DFT results

formula; symmetry; case; theory; remark; highest-frequency Γ mode without LO–TO splitting [1/cm]; observed
hexagonal close-packed zinc; -; -2% uniaxial strain along [0001]; DFT (PBEsol); without LO-TO splitting; 167; unstrained Zn (hcp, P63/mmc): highest zone-centre phonon = 4.57 THz (80 K, Γ3+ mode)
CuAu-ordered Ga₀.₅Al₀.₅N; -; -; SevenNet-l3i5 (machine-learned potential); without LO-TO splitting; 703; -
wurtzite aluminum antimonide; -; -0.75% uniaxial strain along [0001]; RPBE+D3; without LO-TO splitting; 324; unstrained AlSb (F-43m): highest zone-centre phonon = 319 cm⁻¹ (infrared reststrahlen reflectivity)
zinc blende cadmium telluride; -; +3% shear strain between [110] and [001]; Stillinger-Weber (force field); without LO-TO splitting; 170; unstrained CdTe (F-43m): highest zone-centre phonon = 141 cm⁻¹ (Raman scattering)
CaCN2; R-3m; -; DFT (PBE); without LO-TO splitting; 2050; highest zone-centre phonon = 2031 cm⁻¹ (powder, IR absorption)
bismuth oxyselenide; I4/mmm, no. 139; -; DFT (PBE); without LO-TO splitting; 426; -
cubic hafnium oxide; Fm3̄m, no. 225; -; r2SCAN meta-GGA; without LO-TO splitting; 601; HfO2 (P21/c): highest zone-centre phonon = 773 cm⁻¹ (Raman scattering)
MoCoSi; F-43m; -; r2SCAN meta-GGA; without LO-TO splitting; 323; -
AuCu3-type In₃Sc; -; -; DFT (PBE); without LO-TO splitting; 176; -
Lu; P63/mmc; -; CHGNet 0.3.0 (machine-learned potential); without LO-TO splitting; 86; -
AlB₅P₆; P6̄m2, no. 187; -; PBE+D3(BJ); without LO-TO splitting; 946; -
Na6GeWO8; P2; -; PET-OMat-S (machine-learned potential); without LO-TO splitting; 750; -
Hg₂AsBr; R3m, no. 160; -; PET-OMat-S (machine-learned potential); without LO-TO splitting; 186; -
Ge₅C₃; P4̄3m, no. 215; -; DFT-LDA; without LO-TO splitting; 616; -
willemite-II silicon nitride; -; -; DFT (PBEsol); without LO-TO splitting; 921; Si3N4 (beta, P63/m): highest zone-centre phonon = 1045 cm⁻¹ (ceramic, 300 K, micro-Raman)
ZrHfN; Cmmm, no. 65; +2% uniaxial strain along [010]; PET-OMat-S (machine-learned potential); without LO-TO splitting; 518; -
arsenic triiodide; P6₃, no. 173; on the lattice of PI3; r²SCAN+D3(BJ); without LO-TO splitting; 210; unstrained AsI3 (R-3): highest zone-centre phonon = 216 cm⁻¹ (solid-state vibrational spectra)
bismuth scandate; R3̄c, no. 167; -; r2SCAN meta-GGA; without LO-TO splitting; 679; -
Ta₃CB₂; Amm2, no. 38; -; MACE-MPA-0 (machine-learned potential); without LO-TO splitting; 798; -
SnNb₂O₆; P3̄m1, no. 164; -; DFT (PBEsol); without LO-TO splitting; 671; -
germanium monoxide; -; 2D slab; DFT-LDA; without LO-TO splitting; 686; -
ZnSnSe₂; R3̄m, no. 166; -; PET-MAD-S 1.6 (machine-learned potential); without LO-TO splitting; 163; -
TiPtSi; Pnma; +0.8% biaxial strain in the (001) plane; DFT (PBE); without LO-TO splitting; 429; -
Cu₂SrO₃; Cmmm, no. 65; at 1.5 GPa; PET-OMat-S (machine-learned potential); without LO-TO splitting; 583; -
C15 NaPt2; Fd-3m; -; CHGNet 0.3.0 (machine-learned potential); without LO-TO splitting; 173; -
SbIn₂Bi₃; P6̄m2, no. 187; -; PET-OMAD-S (machine-learned potential); without LO-TO splitting; 104; -
NbW₄; R3̄m, no. 166; -; PET-OMAD-S (machine-learned potential); without LO-TO splitting; 230; -
copper indium diselenide; R3m, no. 160; -; PET-OMat-S (machine-learned potential); without LO-TO splitting; 218; CuInSe2 (I-42d): highest zone-centre phonon = 212 cm⁻¹ (unpolarised far-infrared reflectivity)
Zn₆MgO₇; C2/m, no. 12; -; MACE-MPA-0+D3(BJ) (machine-learned potential); without LO-TO splitting; 519; -
AlCuNiW; P4mm, no. 99; -; EAM (force field); "doubtful: it relaxed to a cell whose proportions differ from the given one's by over 8%; without LO-TO splitting"; 276; -
Zn₂CdMgTe₄; P3m1, no. 156; -; SevenNet-l3i5 (machine-learned potential); without LO-TO splitting; 245; -
MgCNi3; Pm-3m; -; DFT (PBE); without LO-TO splitting; 568; -